compound & space group & system & theory & result & measured \\
\hline
h-BN & P63/mmc & +0.5% biaxial strain in the (0001) plane & DFT (LDA) & energy relative to the unstrained cell 1.482 meV/atom; mean in-plane stress, positive in tension 5.540 GPa & - \\
Ba2FeInF9 & P21 & - & PBE+U & lattice constant a 6.009 Å; lattice constant b 7.930 Å; lattice constant c 9.162 Å; β of the conventional cell 92.90 ° & - \\
C$_4$SiTi$_3$ & P$\bar{4}$3m, cubic & - & DFT (r2SCAN) & formation energy -0.24 eV/atom & - \\
CoHfNiSi$_2$ & I$\bar{4}$m2, tetragonal & [001]–[110] shear strain: +2.4% & DFT (PBE) & net magnetic moment 0.15 μB/atom & - \\
manganese dioxide & Pnnm, orthorhombic & - & DFT (PBEsol) & density of states within about 0.2 eV of the Fermi level 0.235 states/eV per atom; largest spin moment on one atom 2.424 μB & MnO2 (P42/mnm): ordered moment = 2.34 μB (for Mn) \\
GeO$_3$Zn$_2$ & P3m1, trigonal & - & HSE06@PBE & calculated band gap 1.61 eV & - \\
C$_7$Si$_6$Ti & R3m, rhombohedral & (0001)-plane biaxial strain: +1.5%, cell clamped out of plane & GFN1-xTB (tight binding) & mean electron effective mass 1.64 m_e & - \\
MgSnTe$_2$ & P4/mmm, tetragonal & - & r2SCAN+rVV10 & elastic constant C44 20.25 GPa; Poisson's ratio (Hill average) 0.246; longitudinal speed of sound in a polycrystal 3.973 km/s; transverse speed of sound in a polycrystal 2.307 km/s; elastic Debye temperature 247.7 K & - \\